ordered WGe₀.₅Si₁.₅ in P4/nmm by PBEsol (remark: without LO-TO splitting) -> highest-frequency Γ mode without LO–TO splitting 430 cm⁻¹
Cd2GaPN4 in Pmn21 by r2SCAN -> minimum optical phonon frequency ω_min at the Γ point (imaginary modes negative) 77.05 cm⁻¹
BaCaZnBi₂ in Cmc2₁ by PBEsol -> Hill shear modulus 20.73 GPa, Young's modulus (Voigt–Reuss–Hill average) 51.97 GPa, Poisson's ratio ν_H in the Hill approximation 0.253, polycrystalline longitudinal sound velocity 3.025 km s⁻¹, S-wave velocity of the polycrystalline material 1.739 km s⁻¹, elastic-constant Debye temperature T_D 181.1 K
SrSiN₂ in I4̄2d, in the SrGeN₂ lattice by DD-PBE0 -> calculated direct gap E_g,dir 4.704 eV; vs experimental value: unstrained SrSiN2 (P21/c): optical gap = 4.2 eV (roughly, at an unstated temperature)
TiWInC in P6₃mc by PET-OMat-S (machine-learned potential) -> Hill shear modulus 92.93 GPa, Young's modulus (Voigt–Reuss–Hill average) 232.0 GPa, C11 262.0 GPa, C12 78.05 GPa, C13 108.5 GPa, C33 271.4 GPa
Ta₂NbRu in P4/mmm, (100) plane strained biaxially by -2.25%, remaining dimensions unchanged by OFR2 -> calculated bandgap 0.00 eV
ZrAl₂Ga in P4/mmm by HSE12s -> density of states within about 0.2 eV of the Fermi energy 0.420 states/eV per atom, Fermi velocity averaged over the Fermi surface 7.579 10⁵ m/s
ordered Cd₀.₇₅Zn₀.₂₅O in R3m by LDA (remark: doubtful: it includes the strain energy of another functional's geometry) -> E_form -1.28 eV atom⁻¹
Ni₂Pt₂Al in C2/m by HSE06 (remark: without LO-TO splitting) -> highest-frequency Γ mode without LO–TO splitting 313 cm⁻¹
ScMg₂ in Cmcm by r2SCAN -> minimum optical phonon frequency ω_min at the Γ point (imaginary modes negative) 124.6 cm⁻¹
ordered Mo₀.₅W₁.₅N in Pmm2 by LAK -> density of states within about 0.4 eV of the Fermi energy 0.330 states/eV per atom
Zr₃NbN₄ in Pm3̄m by r2SCAN -> mean atomic volume 11.7 Å^3/atom